DFT results

LiAuS (Fddd), +3% biaxial strain in the (100) plane by PET-OMat-S+D3(BJ) (machine-learned potential) -> average volume per atom 18.6 Å^3/atom [expt.: unstrained LiAuS (Fddd): volume 18.69 Å³/atom (153 K, diffraction)]
CuTiO$_{2}$ (R$\bar{3}$m), +4.5% biaxial strain in the (0001) plane by PET-OMat-S (machine-learned potential) -> strain energy 21.62 meV per atom, mean in-plane stress σ$_{∥}$ (positive = tensile) 6.210 GPa
Na$_{2}$SnO$_{3}$ (Cmcm) by DFT (PBEsol) -> G$_{Hill}$ 26.93 GPa, Hill-averaged Young's modulus 70.34 GPa, Poisson's ratio ν$_{H}$ in the Hill approximation 0.306, v$_{L}$ (polycrystal) 4.927 km/s, isotropic aggregate V$_{S}$ 2.606 km/s
InVO$_{4}$ (Cmcm) by TPSS (remark: doubtful: it includes the strain energy of another functional's geometry) -> formation energy per atom -2.01 eV per atom
GeS, two-dimensional crystal, +1% biaxial strain in its plane by HSE06@PBE -> ionization potential 4.99 eV
RuWO$_{5}$ (Amm2), +1.5% biaxial strain in the (010) plane by DFT (r2SCAN) -> calculated bandgap energy 0.00 eV
Gd$_{2}$TiN$_{3}$ (Immm), +1% biaxial strain in the (100) plane by SevenNet-0 (machine-learned potential) -> strain energy 2.611 meV per atom, mean in-plane stress σ$_{∥}$ (positive = tensile) 3.091 GPa
beta-Si$_{3}$N$_{4}$ (P6$_{3}$/m), at 3 GPa by optB88-vdW -> electron band mass 0.50 m₀ [expt.: Si3N4 (amorphous): electron mass 0.5 m_e (film, approximate value)]